Computed values

According to r2SCAN+D3(BJ), LaCa2N2 (R-3m, No. 166) (remark: without LO-TO splitting) has a top optical phonon of 502 cm-1.
At the DFT-r2SCAN level, infinite-layer CuSrO2 (remark: without LO-TO splitting) shows a top optical phonon of 517 cm-1. Experiment gives CuSrO2 (Cmcm) a highest zone-centre phonon of 580 cm⁻¹ (single crystal, polarized far-infrared reflectivity fit).
At the DFT-PBEsol level, In4GaN5 (Imm2) (remark: without LO-TO splitting) shows a top optical phonon of 617 cm-1.
At the DFT-HSE06 level, Pd7Cu (Fm-3m) (remark: without LO-TO splitting) shows a top optical phonon of 235 cm-1.
According to SOGGA, Al4ZrY (F-43m, No. 216) (remark: without LO-TO splitting) has a top optical phonon of 451 cm-1.
According to DFT-PBEsol, Nb3C2P (P63/mmc, No. 194) (remark: without LO-TO splitting) has a top optical phonon of 619 cm-1.
According to MACE-MPA-0 (machine-learned potential), TiK2Cs2Te4 (C222, No. 21) (remark: without LO-TO splitting) has a top optical phonon of 272 cm-1.
At the DFT-r2SCAN level, In2Te3 (P21/m, No. 11) (lattice fixed to that of Sc2Te3) (remark: without LO-TO splitting) shows a top optical phonon of 171 cm-1.
At the DFT-r2SCAN level, CuYOTe (P4/nmm, No. 129) (remark: without LO-TO splitting) shows a top optical phonon of 490 cm-1.
At the BLYP+D4 level, GaAuTe2 (I-42d, No. 122) (remark: without LO-TO splitting) shows a top optical phonon of 200 cm-1.
At the DFT-PBEsol level, W2NbCN2 (Amm2, No. 38) (remark: without LO-TO splitting) shows a top optical phonon of 672 cm-1.
According to DFT-PBEsol, Hf4ZrCu (P4/mmm) (remark: without LO-TO splitting) has a top optical phonon of 155 cm-1.